Calculated properties

orthorhombic SiSe2 [Ibam, No. 72]
functional: r2SCAN meta-GGA
volume per atom: 30.6 Å³ per atom
lab value: volume = 28.28 Å³/atom (diffraction)

KBaB5O9 [P21/c, No. 14]
functional: revTPSS
volume per atom: 12.8 Å³ per atom
lab value: volume = 12.29 Å³/atom (296 K, diffraction)

Heusler Ru2TiSn [Fm-3m]
functional: r2SCAN+D3
volume per atom: 15.1 Å³ per atom

BaZnF4 [Cmc21, No. 36]
functional: vdW-DF2
volume per atom: 16.1 Å³ per atom
lab value: volume = 14.85 Å³/atom (295 K, diffraction)

L10 PtHg
functional: revTPSS
volume per atom: 17.1 Å³ per atom
lab value: volume = 16.88 Å³/atom (diffraction)

Rh2VSn [I4/mmm]
functional: optB86b-vdW
volume per atom: 15.1 Å³ per atom
lab value: volume = 15.04 Å³/atom (diffraction)

η-AuSn4 [Ccce]
functional: r2SCAN meta-GGA
volume per atom: 25.5 Å³ per atom
lab value: AuSn4 (Aea2): volume = 24.84 Å³/atom (diffraction)

rock-salt CrN [Fm-3m, No. 225]
functional: BEEF-vdW
volume per atom: 8.9 Å³ per atom
lab value: volume = 8.92 Å³/atom (diffraction)

tetragonal LaOCl [P4/nmm]
functional: AM05
volume per atom: 19.1 Å³ per atom
lab value: volume = 19.46 Å³/atom (diffraction)

TlGaTe2 [I4/mcm]
functional: r2SCAN+D4
volume per atom: 31.0 Å³ per atom
lab value: volume = 30.48 Å³/atom (diffraction)

wolframite InTaO4
functional: r2SCAN meta-GGA
volume per atom: 12.1 Å³ per atom
lab value: volume = 11.98 Å³/atom (diffraction)

LiSrAlF6 [P-31c, No. 163]
functional: r2SCAN meta-GGA
volume per atom: 12.7 Å³ per atom

phase II CsNO3
functional: BEEF-vdW
volume per atom: 19.8 Å³ per atom
lab value: volume = 18.00 Å³/atom (diffraction)

CsCl-type ScAu
functional: SCAN
volume per atom: 18.9 Å³ per atom
lab value: volume = 19.14 Å³/atom (diffraction)

Si2ON2 [Cmc21]
functional: revPBE
volume per atom: 12.3 Å³ per atom
lab value: volume = 11.70 Å³/atom (diffraction)

ferroelectric LiNbO3
functional: vdW-DF3-opt2
volume per atom: 10.6 Å³ per atom
lab value: volume = 10.62 Å³/atom (293 K, diffraction)